Calculated properties

We ran PBEsol on Pd3Co3Si2Ge (space group Pm, #6) and found that its formation energy per atom is -0.42 eV/atom.
When ZrReS2Te2 (space group P-6m2, #187) is calculated with PBE+D3(BJ), the density is 7.550 g/cm³, the mean NN distance is 2.666 angstrom, the lattice parameter a is 3.371 angstrom, the unit-cell edge length c is 13.34 angstrom and the mean distance between the zirconium site and the 6 closest atoms is 2.922 angstrom.
When InGaAlN3 (space group P63mc) is calculated with PET-OMat-S (machine-learned potential), the cell volume per atom is 12.8 Å³/atom.
We ran PBE on CsCrP2Te7 (space group C2) (-2% uniaxial strain along [100]) and found that its net magnetic moment μ is 0.27 μ_B/atom.
We ran PBEsol on TiTa2Si6 (space group C222, #21) (-1% uniaxial strain along [010]) and found that its cell volume per atom is 14.1 Å³/atom.
We ran MACE-MPA-0+D3(BJ) (machine-learned potential) on CdZnSnO4 (space group Pmc21, #26) (remark: doubtful: it relaxed to a cell whose proportions differ from the given one's by over 8%; without LO-TO splitting) and found that its highest-frequency Γ mode without LO–TO splitting is 629 cm^-1.
We ran revTPSS on HfAgGa2 (space group P4/mmm) (-1.5% biaxial strain in the (001) plane) and found that its density of states N(E) averaged over approximately EF ± 0.2 eV is 0.319 states/eV per atom and its ⟨vF⟩ is 7.207 10⁵ m/s.
When D0a Cu3Al is calculated with PBE, the maximum distance from Al to its first-shell neighbors is 2.622 angstrom.
When PdCr2RuP4 (space group P-3m1, #164) (+2.4% biaxial strain in the (0001) plane) is calculated with PBE, the lattice parameter a is 3.426 angstrom, the unit-cell edge length c is 11.09 angstrom, the density is 6.415 g/cm³, the mean NN distance is 2.379 angstrom, the minimum first-shell distance around P is 2.326 angstrom and the maximum distance from P to its first-shell neighbors is 2.553 angstrom.
When Pb2FeNbO6 (space group Fm-3m, #225) (at 5 GPa) is calculated with PBEsol, the lattice parameter a is 7.869 angstrom, the density is 8.984 g/cm³, the mean NN distance is 2.128 angstrom and the mean distance between the niobium site and the 6 closest atoms is 1.963 angstrom. In the lab, PbNb0.5Fe0.5O3 (alloy, rhombohedral perovskite, R3m) at ambient pressure shows a density of 8.47 g/cm³ (ceramic, 298 K, X-ray density, X-ray diffraction).
When CuCo2Ni (space group I4/mmm, #139) is calculated with PBE, the density is 8.926 g/cm³, the mean NN distance is 2.462 angstrom, the lattice parameter a is 3.482 angstrom, the unit-cell edge length c is 7.367 angstrom and the mean distance between the copper site and the 12 closest atoms is 2.510 angstrom.
When CoNi3GeSi3 (space group Pm, #6) (+1% biaxial strain in the (001) plane) is calculated with PBEsol, the cell volume per atom is 12.2 Å³/atom.
We ran PET-OMat-S (machine-learned potential) on PrCu3C2 (space group P6/mmm, #191) and found that its formation energy per atom is 0.63 eV/atom.
When barium monoferrite (BaFe2S4) (+2.4% biaxial strain in the (001) plane, other dimensions held) is calculated with r2SCAN (remark: doubtful), the elastic strain energy is 5.666 meV atom⁻¹.
We ran HSE06@PBE on orthorhombic SiSe2 and found that its calculated energy gap is 2.60 eV. Experimentally, SiSe2 (phase not stated) has a band gap of 2.4 eV.
We ran PET-OMAD-S+D3(BJ) (machine-learned potential) on LiCuS2 (space group Pnnm) (-4.5% biaxial strain in the (010) plane) and found that its elastic strain energy is 23.13 meV atom⁻¹ and its mean in-plane normal stress in the tension-positive convention is -5.922 GPa.
When ScAlO3 (space group R32, #155) (+2% biaxial strain in the (0001) plane) is calculated with PBE0, the calculated minimum direct band gap is 6.587 eV.
We ran r2SCAN on LaHg2 (space group P6/mmm, #191) and found that its lattice parameter a is 5.016 angstrom, its unit-cell edge length c is 3.674 angstrom, its density is 11.20 g/cm³, its mean NN distance is 3.074 angstrom, its minimum first-shell distance around La is 3.430 angstrom and its maximum distance from La to its first-shell neighbors is 3.674 angstrom. When it is measured, a = 4.958, c = 3.64 Å (diffraction).
We ran PBEsol on TaVN2 (space group P4/mmm, #123) (at 10 GPa) and found that its density of states N(E) averaged over approximately EF ± 0.2 eV is 0.698 states/eV per atom and its ⟨vF⟩ is 5.073 10⁵ m/s.
When cubic SrHfO3 (space group Pm-3m) is calculated with GW (G₀W₀@PBE), the calculated minimum direct band gap is 5.850 eV. Experimentally, SrHfO3 (Pnma) has a band gap of 6.1 eV (film, spectroscopic ellipsometry).
We ran MACE-MPA-0 (machine-learned potential) on CeCo2GeSi (space group I4mm, #107) and found that its G_VRH is 65.68 GPa, its VRH-averaged elastic modulus E is 166.6 GPa, its elastic stiffness coefficient c11 is 194.4 GPa, its elastic stiffness coefficient c12 is 70.44 GPa, its elastic stiffness coefficient c13 is 91.01 GPa and its elastic stiffness coefficient c33 is 183.4 GPa.
We ran Stillinger-Weber (force field) on Zn6SSe3Te2 (space group P3m1) (at 3 GPa) and found that its cell volume per atom is 23.5 Å³/atom.
We ran PBE+U on CdNiF4 (space group I4/mcm, #140) and found that its net magnetic moment μ is 0.33 μ_B/atom.
We ran HSE03 on cubic perovskite BaTiO3 (-1.2% uniaxial strain along [110]) and found that its calculated energy gap is 2.93 eV. When unstrained BaTiO3 (Pm-3m) is measured, the band gap is 3.41 eV (thermal gap from high-temperature equilibrium conductivity (above 600 C), conductivity minimum vs PO2).